First-principles data

Calculations on rhenium boride (Re₃B) (Cmcm, No. 63) (ε_biax = -2.25% in the (001) plane) with DFT-r2SCAN yield a lattice parameter along the a axis of 2.835 Å, a b lattice parameter of 9.141 Å, a unit-cell parameter c of 7.469 Å, a density ρ of 19.54 g/cm^3, a mean NN distance of 2.198 Å and a distance from rhenium to the closest atom in its first coordination shell of 2.188 Å. In the lab, Re3B (Cmcm) shows a = 2.89, b = 9.313, c = 7.258 Å (diffraction, on the paper's own axes). In the lab, unstrained Re3B (orthorhombic, Cmcm) shows a density of 19.36 g/cm³ (theoretical density from lattice).

Calculations on AgInBi (Imm2) (+1% uniaxial strain along [010]) with PBE+D3(BJ) yield a density of electronic states g(E) within roughly 0.2 eV on either side of the Fermi level of 0.433 states/eV per atom, a ⟨vF⟩ of 9.189 10⁵ m/s and a uniaxial normal stress (compression negative) of 0.275 GPa.